DFT results

* orthorhombic HgI (mercurous iodide) [Cmme, No. 67]: TASK theoretical band gap 0.00 eV [experiment: HgI (I4/mmm): band gap = 2.37 eV (at 300 K, by optical absorption, on a single crystal)]
* trigonal ScSiTe3 [P-31m, No. 162]: HSE06+D3(BJ) formation energy -0.82 eV per atom
* 3R-molybdenum disulphide, +1% uniaxial strain parallel to [1-100]: PET-MAD-S 1.6+D3(BJ) (machine-learned potential) lowest optical phonon at the zone centre (negative if imaginary) 261.2 cm⁻¹
* hexagonal Zr3Ti3Ge2As [P-62m, No. 189], +2% biaxial (0001) strain at constant perpendicular cell length: PBEsol (remark: without LO-TO splitting) highest zone-center phonon frequency 295 cm⁻¹
* monoclinic ordered Si0.5Ge0.125Sn0.375 [P2, No. 3]: BEEF-vdW density of states within about 0.2 eV of the Fermi level 0.032 states/eV per atom
* orthorhombic LiCuIn2Te2Se2 [Fmm2, No. 42]: PET-OMat-S (machine-learned potential) formation energy -0.55 eV per atom
* tetragonal ZnLaRu2Ge2 [P4mm, No. 99]: r²SCAN+rVV10 formation energy -0.46 eV per atom
* tetragonal TmBi2O4Br [P4/mmm, No. 123], (001)-plane biaxial strain: +0.75%: PBEsol+U+SOC net magnetic moment 0.17 μB per atom
* RhPt3Zn4 [P4/mmm], +1.5% shear strain between [100] and [001]: r2SCAN lowest optical phonon at the zone centre (negative if imaginary) 71.15 cm⁻¹
* rhombohedral Rb2ZrCl6 (rubidium hexachlorozirconate) [R-3, No. 148]: r2SCAN theoretical smallest direct gap 4.090 eV
* YSc2AlN4 [R-3m]: HSE06 lowest optical phonon at the zone centre (negative if imaginary) 138.0 cm⁻¹
* orthorhombic PbCd2S3 [Imm2, No. 44], +1.5% uniaxial strain parallel to [001]: r2SCAN (remark: without LO-TO splitting) highest zone-center phonon frequency 286 cm⁻¹